Calculated properties

When cubic MgTiCuZn (space group F-43m, #216) ((110) in-plane biaxial strain of +3%) is calculated with SevenNet-l3i5 (machine-learned potential), the min. optical phonon freq. at Γ (imag. as negative) is 100.4 cm⁻¹. We ran PBEsol on rhombohedral In7P2As3Sb2 (space group R3m, #160) (uniaxial strain ε = -0.75% along [1-100]) and found that its average volume per atom is 29.1 Å³/atom. We ran r2SCAN on TiSi2C3 (space group I-4m2) (+0.75% uniaxial strain along [001]) and found that its average volume per atom is 11.3 Å³/atom. In the lab, HgSe (F-43m) shows a highest zone-centre phonon of 133 cm⁻¹ (90 K, Raman scattering). We ran r2SCAN on wurtzite HgSe (space group P63mc) (remark: without LO-TO splitting) and found that its highest phonon wavenumber at q = 0 (without LO–TO splitting) is 174 cm⁻¹. We ran SCAN on monoclinic LuWN3 (space group P21/m, #11) and found that its computed direct band gap is 1.421 eV. When orthorhombic La2Ni2Ga (space group Immm, #71) is calculated with PBEsol+U, the average DOS within approximately ±0.2 eV of the Fermi level is 0.756 states/eV per atom. When trigonal Zr3S2Se4 (space group P-3m1, #164) is calculated with r2SCAN+D3(BJ) (remark: without LO-TO splitting), the highest phonon wavenumber at q = 0 (without LO–TO splitting) is 327 cm⁻¹. As measured, BaS (Fm-3m) has a volume of 32.58 Å³/atom (diffraction). When hexagonal barium monosulfide (BaS) (space group P63/mmc, #194) is calculated with MS-PBEl, the average volume per atom is 33.2 Å³/atom. When orthorhombic BaPt3O6 (space group Cmmm, #65) is calculated with r2SCAN, the average volume per atom is 13.0 Å³/atom. We ran PBEsol on tetragonal WIr2Ga (space group P4/mmm, #123) and found that its direction-averaged resistivity scaling figure of merit (ρ_0λ) is 10.51 10⁻¹⁶ Ω m², its in-plane ρλ product is 10.41 10⁻¹⁶ Ω m², its c-axis resistivity–mean free path product is 10.72 10⁻¹⁶ Ω m², its Poisson's ratio (Voigt–Reuss–Hill average) is 0.300, its polycrystalline P-wave velocity is 5.011 km/s and its transverse wave speed c_T in a polycrystalline solid is 2.676 km/s. Experimentally, unstrained Mn2CoGe (F-43m) has a saturation moment per atom of 0.7475 μB (polycrystal, 5 K, SQUID). When cubic Mn2CoGe (space group F-43m, #216) ([001] axis strained by +1.5%, remaining dimensions unchanged) is calculated with PBEsol+SOC, the magnetic moment is 1.68 μB per atom. When cubic LiFe2Si (space group Fm-3m, #225) is calculated with WC, the average DOS within approximately ±0.2 eV of the Fermi level is 1.231 states/eV per atom, the ⟨v_F⟩ is 2.548 10⁵ m/s, the DOS spin polarization near E_F is -79.25 % and the maximum spin magnetic moment on a single atom is 1.231 Bohr magnetons. We ran r2SCAN on Au2SbAsS4 (space group P1) (-2% biaxial strain in the (010) plane) and found that its strain energy E_s is 1.870 meV/atom and its mean in-plane stress σ_∥ (positive = tensile) is -0.588 GPa. When monoclinic AgZn4Al2 (space group C2/m, #12) (with the lattice vectors of MgZn4Al2) is calculated with PBEsol, the average distance from each atom to its closest neighbor is 2.620 angstrom and the avg. NN distance at the Ag site (20 neighbors) is 3.245 angstrom. When Li7TaO6 (space group R3) (-1.2% biaxial strain in the (0001) plane) is calculated with HISS, the computed VBM–CBM gap is 7.01 eV. We ran BLYP on tetragonal Ga2Se2Te (space group I41md, #109) ((100) in-plane biaxial strain of +1.5%) and found that its strain energy E_s is 1.713 meV/atom and its mean in-plane stress σ_∥ (positive = tensile) is 0.621 GPa. We ran r2SCAN+D3(BJ) on monoclinic Hf2ZrS2Se4 (space group C2/m, #12) ((001) in-plane biaxial strain of -2%) and found that its longest Hf–X distance (X = first-shell neighbor) is 2.663 angstrom and its ε_zz (z normal to the (001) plane) is 1.375 %. We ran SG4 on orthorhombic Nb2Sn (space group Cmmm, #65) and found that its average DOS within approximately ±0.2 eV of the Fermi level is 0.602 states/eV per atom. When hexagonal SrMg3Pd2 (space group P6/mmm, #191) is calculated with PBEsol, the average volume per atom is 21.5 Å³/atom. When YMoO3 (space group Pnma) is calculated with PBEsol (remark: not the ground state), the average DOS within approximately ±0.4 eV of the Fermi level is 0.499 states/eV per atom, the DOS spin polarization near E_F is 26.24 % and the maximum spin magnetic moment on a single atom is 0.454 Bohr magnetons. We ran OFR2 on cubic RhPSe (space group P213, #198) and found that its formation energy per atom is -0.72 eV per atom. When Ga2S2Te (space group Cc) (-3% uniaxial strain along [100]) is calculated with PET-MAD-S 1.6 (machine-learned potential), the strain energy E_s is 4.257 meV/atom and the tension-positive uniaxial stress is -1.875 GPa. When monoclinic MgCdHgZnS4 (space group Pm, #6) is calculated with WC (remark: doubtful: it includes the strain energy of another functional's geometry), the formation energy per atom is -0.76 eV per atom. We ran AM05 on rhombohedral CdGaPSe (space group R3m, #160) and found that its average volume per atom is 23.9 Å³/atom.